Computed values

DFT (PBEsol) gives LaRh3 (space group R-3m) (at 12 GPa) an atomic volume of 16.5 Å³ per atom. When LaRh3 (R-3m) at ambient pressure is measured, the volume is 18.06 Å³/atom (diffraction).

SevenNet-0 (machine-learned potential) gives TiVO4 (space group I-4m2) (started as F222) an energy relative to the Pmn21 phase of -12.08 meV per atom.